Computed values

## fcc cobalt, (110)-oriented surface, 6.1 Å film
PET-OMat-S (machine-learned potential) results
specific surface energy: 2.51 J/m^2
measured: Co (Fm-3m): mean surface energy 2.282 J/m² (high temperature, near melting point)

## wurtzite CdS (P63mc), (10-10) surface, 18.2 Å film
PBE0@PBE results
calculated lowest direct bandgap: 2.826 eV
measured: bulk CdS (P63mc): band gap 2.4 eV (295 K)

## Ga₅PAs₄ (I4̄, #82), indium substituting for gallium (next to 4 As), 1 in 15
DFT-LDA results
unit-cell parameter a: 8.845 Å
unit-cell parameter c: 5.595 Å
average distance from the impurity site to the 4 nearest atoms: 2.570 Å
change in average atomic volume: 1.462 %

## HfNbCN (P3m1, #156), (112̄0)-oriented surface, 9.3 Å film
GGA-PBE results
workfunction: 3.76 eV

## NbWO₄ (Cmmm, #65), (010)-oriented surface, 7.0 Å film
PET-MAD-S 1.6 (machine-learned potential) results
specific surface energy: 1.34 J/m^2

## HfN (hafnium nitride) (P6₃/mmc, #194), (101̄0)-oriented surface, 10.9 Å film
GGA-PBE results
workfunction: 3.84 eV
measured: HfN (Fm-3m): work function 3.7 eV

## Na₂CoRuO₄ (C2/m, #12)
GGA-PBE results
minimum interatomic distance: 2.041 Å

## YB6 (Pm-3m), (111) surface, 4.7 Å film
PET-OMat-S (machine-learned potential) results
specific surface energy: 1.49 J/m^2

## AuCu, slab model of the (110) surface, about 10 Å thick, with Ni for the outermost Au
GGA-PBEsol results
remark: doubtful
thickness d from the bottommost to the topmost atom: 7.674 Å

## zinc-blende GaAs (F-43m), (110) surface, 6.0 Å film
HSE results
ionization potential (IP): 5.39 eV
measured: ionisation energy 5.47 eV (single crystal, (110) face, cleaved surface, photoelectric yield spectra)

## Be₃ZnS₂Te₂ (R3m, #160)
GGA-PBE results
unit-cell parameter a: 3.842 Å
unit-cell parameter c: 37.51 Å
ρ_calc: 4.276 g/cm3
mean nearest-neighbour (NN) spacing: 2.286 Å
minimum interatomic distance: 2.088 Å

## HfSnZr2S8 (P2/m)
LDA (VWN) results
remark: doubtful: it includes the strain energy of another functional's geometry
energy relative to the composition-weighted average of HfZrS₄ and SnZrS₄ in their P2/m forms: 17.45 meV per atom

## Al₂AsSb (P1, #1), neutral arsenic-on-antimony antisite (site 3 of 3), 24-atom cell
GGA-PBEsol results
average nearest-neighbor outward relaxation at the defect site: -0.123 Å
max. displacement of host atoms: 0.127 Å

## Si₃C₂Ge (I4̄m2, #119), (100)-oriented surface, 8.2 Å film
GGA-PBE results
remark: doubtful: it includes the strain energy of another functional's geometry
specific surface energy: 1.14 J/m^2

## chalcopyrite silver aluminum telluride, (110)-oriented surface, 8.8 Å film
DFT-LDA results
mean nearest-neighbour (NN) spacing: 2.597 Å
slab thickness between the outermost nuclei: 7.656 Å
minimum interatomic distance: 2.508 Å

## PbF₂ (lead(II) fluoride) (R3̄m, #166), sulfur substituting for fluorine, under -3% of biaxial strain in the (111) plane, 1 in 16
r²SCAN+rVV10 results
net spin magnetisation per cell: 1 μB
max. atomic spin moment ms: 0.352 μB

## Zr₄CN₃ (Pmmm, #47)
r²SCAN results
DOS within ~0.4 eV of EF: 0.303 states/eV per atom

## LiAl (I41/amd), Au substituting for Li, under -0.75% of biaxial strain in the (001) plane, 1 in 16
rev-vdW-DF2 results
remark: doubtful: it includes the strain energy of another functional's geometry
substitution energy E_sub: -0.29 eV

## Pd5PtGe3 (Amm2), (010) surface, 17.3 Å film
MACE-MPA-0 (machine-learned potential) results
specific surface energy: 1.25 J/m^2

## α-germanium monosulfide
rev-vdW-DF2 results
unit-cell parameter a: 10.59 Å
b-axis lattice constant: 3.669 Å
unit-cell parameter c: 4.311 Å
ρ_calc: 4.153 g/cm3
mean nearest-neighbour (NN) spacing: 2.453 Å
average interlayer spacing: 5.293 Å
measured: a = 10.47, b = 3.64, c = 4.3 Å (295 K, on the paper's own axes), density 4.24 g/cm³ (orthorhombic, single crystal, calculated from X-ray cell)

## TaSiCSn (Pmm2), Al substituting for Ta, 25% Al
GGA-PBEsol results
unit-cell parameter a: 2.987 Å
b-axis lattice constant: 3.156 Å
unit-cell parameter c: 7.163 Å
average distance from the impurity site to the 8 nearest atoms: 2.967 Å
change in average atomic volume: 2.193 %

## ZnS (R3m), neutral Zn vacancy (site 1 of 4), 32-atom cell
GGA-PBEsol results
remark: doubtful
net spin magnetisation per cell: 0.291 μB
max. atomic spin moment ms: 0.037 μB

## CrTaO4 (Cmmm), (100) surface, 9.7 Å film
AM05 results
DOS within ~0.2 eV of EF: 0.411 states/eV per atom
DOS spin polarization near EF: 68.78 %
max. atomic spin moment ms: 2.394 μB

## Ni₃Sn₄ (C2/m, #12), (001)-oriented surface, 15.0 Å film
PET-OMat-S (machine-learned potential) results
specific surface energy: 0.84 J/m^2